Lattice constant a, by material and method

### antiperovskite Mn3SnN (Pm-3m)
| source | value | notes |
|---|---|---|
| expt. | 4.06 Å | - |
| expt. | 4.059 Å | 295 K |
| r²SCAN | 4.101 Å | calculated |

### Nd3Ni13B2 (P6/mmm)
| source | value | notes |
|---|---|---|
| expt. | 5.005 Å | hexagonal, X-ray diffraction |
| expt. | 5.026 Å | 298 K |
| MS2 | 4.963 Å | calculated |
| rVV10 | 5.066 Å | calculated |
| PBEsol | 4.958 Å | calculated |
| PBE0 | 4.998 Å | calculated |
| r²SCAN | 4.992 Å | calculated |

### Hf6NiSb2 (P-62m)
| source | value | notes |
|---|---|---|
| expt. | 7.64 Å | polycrystal, powder XRD |
| PBEsol | 7.622 Å | calculated |
| r²SCAN | 7.668 Å | calculated |

### PdH (Fm-3m)
| source | value | notes |
|---|---|---|
| expt. | 4.09 Å | powder, 77 K |
| expt. | 4.02 Å | diffraction |
| expt. | 4.085 Å | diffraction |
| expt. | 4.11 Å | β, NaCl type, extrapolated to stoichiometric PdH |
| revPBE | 4.155 Å | calculated |
| PBE | 4.132 Å | calculated |
| PBEsol | 4.072 Å | calculated |
| LDA | 4.04 Å | calculated |
| r²SCAN | 4.102 Å | calculated |

### Nb3Co2Si (Fd-3m)
| source | value | notes |
|---|---|---|
| expt. | 11.196 Å | eta (unfilled Ti2Ni type) |
| PBE | 11.19 Å | calculated |

### Ba2ZnTeO6 (R-3m)
| source | value | notes |
|---|---|---|
| expt. | 5.824 Å | 12-layer polytype, powder, 295 K, X-ray diffraction |
| HSE06 | 5.829 Å | calculated |

### YbAl2Ge2 (P-3m1)
| source | value | notes |
|---|---|---|
| expt. | 4.179 Å | 293 K, diffraction |
| expt. | 4.179 Å | powder, X-ray diffraction |
| r²SCAN | 4.178 Å | calculated |

### NaMnAs (P4/nmm)
| source | value | notes |
|---|---|---|
| expt. | 4.199 Å | powder, 14 K, neutron diffraction |
| PBEsol | 4.029 Å | calculated |
| PBE | 4.106 Å | calculated |

### rhombohedral S
| source | value | notes |
|---|---|---|
| expt. | 10.818 Å | rhombohedral S6, hexagonal axes |
| expt. | 10.766 Å | rhombohedral S6 (cyclo-S6), single crystal, 183 K, X-ray diffraction |
| optB86b-vdW | 10.64 Å | calculated |
| r²SCAN | 10.91 Å | calculated |
| BEEF-vdW | 11.42 Å | calculated |
| LDA | 10.21 Å | calculated |
| PBE+D3 | 10.57 Å | calculated |

### beta-KrF2 (P42/mnm)
| source | value | notes |
|---|---|---|
| expt. | 4.585 Å | 193 K |
| HSE06+D3 | 4.651 Å | calculated |
| r²SCAN+rVV10 | 4.48 Å | calculated |
| r²SCAN+D3(BJ) | 4.522 Å | calculated |

### γ-CuI (F-43m)
| source | value | notes |
|---|---|---|
| expt. | 6.055 Å | zinc blende |
| expt. | 6.04 Å | cF8 |
| expt. | 6.06 Å | zincblende |
| expt. | 6.043 Å | sphalerite, 298 K |
| r²SCAN | 6.02 Å | calculated |
| HSE06 | 6.094 Å | calculated |
| PBEsol | 5.943 Å | calculated |
| LDA | 5.864 Å | calculated |
| MS2 | 5.971 Å | calculated |

### NbCd3 (Pm-3m)
| source | value | notes |
|---|---|---|
| expt. | 4.215 Å | diffraction |
| PBEsol | 4.231 Å | calculated |
| r²SCAN | 4.275 Å | calculated |